DFT results

Formula & Symmetry & Theory & Remark & Formation enthalpy [eV/atom] & lab value \\
\hline
Sr2MgAs2 & Cmc21 & LDA & - & -1.20 & - \\
δ-H2Y & Fm-3m & LDA & - & -0.90 & formation enthalpy -219.6 kJ/mol (quoted from Khatamian and Manchester's Y-H assessment) \\
CaGeO5Zr & C2/c & LAK & doubtful: it includes the strain energy of another functional's geometry & -3.03 & - \\
BaCu2Ga2Sr & P-3m1 & HSE06 & - & -0.22 & - \\